rev-vdW-DF2 run on SnSi3C2Ge2 (space group R3m) finished: density of states within about 0.2 eV of the Fermi level = 0.238 states/eV per atom
AM05 run on cubic HfO2 (space group Fm-3m, cubic) finished: shear modulus (Hill average) = 117.5 GPa, Young's modulus (Hill average) = 306.6 GPa, elastic constant C11 = 579.4 GPa, elastic constant C12 = 102.7 GPa, elastic constant C44 = 70.06 GPa [lab value: HfO2 (P21/c): shear modulus 109.2 GPa (powder, sonic resonance at room temperature); HfO2 (monoclinic, P21/c): Young's modulus 240 GPa (298 K)]
SevenNet-0+D3(BJ) (machine-learned potential) run on GeSiN2O (space group Cc, monoclinic) finished: volume = 12.8 Å³ per atom
DFT (PBE) run on Ba10InAl10Bi (space group Pmm2, orthorhombic), +2.4% biaxial strain in the (001) plane, other dimensions held finished: density of states within about 0.4 eV of the Fermi level = 0.536 states/eV per atom
DFT (PBE) run on Ta2Mo3Co3 (space group Amm2, orthorhombic), at 9 GPa finished: lattice constant a = 4.329 Å, lattice constant b = 5.156 Å, lattice constant c = 10.01 Å, density = 12.28 g/cm³, mean distance to the nearest neighbour = 2.554 Å, shortest distance from Ta to its first shell of neighbours = 2.545 Å
MACE-MPA-0 (machine-learned potential) run on Al2InGaO6 (space group R3, rhombohedral) finished: shear modulus (Hill average) = 94.74 GPa, Young's modulus (Hill average) = 244.7 GPa, elastic constant C11 = 355.3 GPa, elastic constant C12 = 155.9 GPa, elastic constant C13 = 108.5 GPa, elastic constant C33 = 312.8 GPa
DFT (PBE) run on NbVC2 (space group R-3m, rhombohedral) finished: volume = 10.2 Å³ per atom
SevenNet-0 (machine-learned potential) run on ScGa2AlO6 (space group Cm) finished: lowest optical phonon at the zone centre (negative if imaginary) = 103.3 cm⁻¹
PW91 run on rock-salt AgBr finished: hole mass (harmonic mean over directions) = 0.573 m_e [lab value: hole mass 1.71 m_e (single crystal, polaron mass; one of two values from band anisotropy, cyclotron resonance)]
DFT (PBEsol) run on CdZn5S6 (space group P3m1), +3% biaxial strain in the (0001) plane finished: energy relative to the unstrained cell = 14.53 meV/atom, mean in-plane stress, positive in tension = 3.847 GPa
DFT (r2SCAN) run on TiSi (space group Cmmm, orthorhombic) finished: density of states within about 0.2 eV of the Fermi level = 0.519 states/eV per atom
DFT (PBEsol) run on In2PAs (space group P-4m2) finished: volume = 26.8 Å³ per atom
rev-vdW-DF2 run on NbReS2Se2 (space group P-6m2, hexagonal), +1% uniaxial strain along [1-100] finished: density of states within about 0.2 eV of the Fermi level = 0.739 states/eV per atom, energy relative to the unstrained cell = 0.606 meV/atom, uniaxial stress, positive in tension = 0.994 GPa
DFT (PBE) run on InScNP (space group P3m1), on the lattice of InScNAs (remark: without LO-TO splitting) finished: top optical phonon = 432 cm⁻¹
PBE+U run on NaFeTi3O8 (space group Cm, monoclinic) finished: energy of formation = -3.01 eV per atom
revTPSS run on perovskite-type Sc3BIn finished: computed band gap = 0.00 eV
DFT (LDA) run on NbTa2Si6 (space group C2/m, monoclinic) (remark: doubtful: it includes the strain energy of another functional's geometry) finished: energy of formation = -0.49 eV per atom
PET-OMat-S (machine-learned potential) run on ZnAl6SiN8 (space group Pm, monoclinic) finished: bulk modulus = 189 GPa
PBE+U run on GdNiGe (space group Pnma, orthorhombic) finished: volume = 18.4 Å³ per atom
CHGNet 0.3.0 (machine-learned potential) run on Fe2Co3PtNi2 (space group Pmmm, orthorhombic), -2% biaxial strain in the (001) plane finished: energy relative to the unstrained cell = 2.181 meV/atom, mean in-plane stress, positive in tension = -1.688 GPa
DFT (PBE) run on SnGeS4 (space group P-421m, tetragonal) finished: lowest optical phonon at the zone centre (negative if imaginary) = -128.7 cm⁻¹
DFT (PBE) run on LuTaO4 (space group P2/c, monoclinic), -1.5% uniaxial strain along [100] (remark: doubtful: this method may have relaxed the cell to another structure than the given one) finished: longest distance from O to its first shell of neighbours = 2.179 Å
DFT (r2SCAN) run on Ni2FeClBr5 (space group P3m1) finished: density of states within about 0.2 eV of the Fermi level = 0.353 states/eV per atom, spin polarisation near the Fermi level = -100 %, largest spin moment on one atom = 3.586 μB
PET-OMat-S (machine-learned potential) run on FeCoPtNi (space group Pmmm, orthorhombic), +1.6% uniaxial strain along [001] finished: volume = 12.5 Å³ per atom